Simulation summary

crystal & space group & case & method & remark & calculated E$_{gap}$ [eV] & lab value \\
\hline
orthorhombic Al$_{2}$InAs$_{3}$ & Cmc2$_{1}$ & - & r2SCAN+rVV10 & - & 1.7 & - \\
monoclinic W$_{2}$Pt$_{2}$AlCu & P2$_{1}$/m & - & mBEEF & - & 0.0 & - \\
rhombohedral RuGaO$_{3}$ & R$\bar{3}$ & fixed RuAlO$_{3}$ cell & PBEsol+DMFT & - & 0.0 & - \\
triclinic C$_{3}$S$_{8}$ & P$\bar{1}$ & at 1 GPa & PBEsol+D3 & - & 1.2 & - \\
cubic NbCu$_{7}$ & Fm$\bar{3}$m & fixed CrCu$_{7}$ cell & DFT (PBEsol) & - & 0.0 & - \\
monoclinic Ti$_{2}$P$_{2}$O$_{9}$ & P2$_{1}$/c & - & DD-RSH-CAM & - & 7.4 & - \\
tetragonal Ba$_{2}$Pb$_{4}$HfO$_{8}$ & I4/mmm & at 9 GPa & DFT (PBEsol) & - & 0.9 & - \\
tetragonal La$_{4}$Cu$_{4}$O$_{4}$SSe$_{3}$ & P4mm & uniaxially strained by +1.6% along [110] & evGW0@PBEsol & - & 2.7 & - \\
tetragonal Rb$_{2}$CaMgSb$_{2}$ & P$\bar{4}$m2 & uniaxially strained by -0.5% along [001] & GW (G0W0 from PBEsol) & - & 1.8 & - \\
triclinic PtS$_{2}$Cl$_{6}$ & P$\bar{1}$ & - & HSE06+D3(BJ) & - & 3.1 & - \\
orthorhombic WAs & Pnma & - & HSE06 hybrid DFT & - & 0.0 & - \\
orthorhombic Cs$_{3}$NaTe$_{4}$ & Immm & uniaxially strained by +1.6% along [001], zero transverse strain & DFT (PBEsol) & doubtful: the gap is so narrow that the bands may be crossed or inverted & 0.1 & - \\
SnCd4Te5 & R3m & - & GW (G0W0 from PBEsol) & - & 1.2 & - \\
tetragonal TaMoCo$_{4}$Al$_{2}$ & P4/mmm & +0.75% biaxial strain parallel to (001) & PBEsol+DMFT & - & 0.0 & - \\
orthorhombic Ti$_{4}$Mn$_{2}$Rh$_{4}$Au$_{2}$Al$_{3}$Ga & Fmm2 & uniaxially strained by +3% along [010], zero transverse strain & HSE06 hybrid DFT & - & 0.0 & - \\
tetragonal Hf$_{2}$Ni$_{2}$AlAs & I$\bar{4}$2d & - & GW (G0W0 from HSE06) & - & 1.1 & - \\
trigonal Ga$_{6}$Al$_{2}$Se$_{5}$S$_{3}$ & P3m1 & at 4 GPa & evGW0@r2SCAN & - & 1.6 & - \\
HfZr2S3Se3 & R3 & -1% uniaxial strain along [11-20] & HSE06+D3(BJ) & - & 1.2 & - \\
AlB2-type CrB$_{2}$ & - & -1.5% biaxial strain parallel to (0001) & LDA (VWN) & - & 0.0 & unstrained CrB2 (P6/mmm): band gap 0 eV (a metal, no gap) \\
monoclinic Zr$_{4}$Pt$_{4}$SnGeSi$_{2}$ & Pm & uniaxially strained by +1.2% along [001] & PBE0-1/3 & - & 2.5 & - \\
In4GaAlN3As3 & Cm & at 15 GPa & HSE06 hybrid DFT & - & 0.0 & - \\
tetragonal VAl$_{8}$ & I4/mmm & - & HSE06 hybrid DFT & - & 0.0 & - \\
trigonal SiSn & P$\bar{3}$m1 & - & evGW@r2SCAN & doubtful & 0.8 & - \\
tetragonal BiGaO$_{3}$ & P4mm & - & DD-RSH-CAM & - & 3.5 & - \\
rhombohedral W$_{2}$S$_{3}$Se & R3m & -1.2% biaxial strain parallel to (0001) & r2SCAN+D3(BJ) & - & 1.0 & - \\
PtVGeSi & P4mm & - & TM & - & 0.0 & - \\
orthorhombic CdZnO$_{2}$ & Pmmm & at 8 GPa & r2SCAN+D3(BJ) & - & 0.4 & - \\
Ti4C3 & R-3m & - & HSE06 hybrid DFT & - & 0.0 & - \\
orthorhombic Al$_{5}$GaP$_{5}$As & Pmm2 & - & HSE12s & - & 2.1 & - \\
monoclinic Mg$_{3}$Sn$_{4}$GeO$_{8}$ & Pm & at 3 GPa & DFT-LDA & - & 0.4 & - \\
rhombohedral InB$_{4}$P$_{3}$Sb$_{2}$ & R3m & - & DFT-LDA & - & 0.0 & - \\
Ta2MnIn & P4/mmm & on the lattice of Hf2MnIn & r2SCAN meta-GGA & - & 0.0 & - \\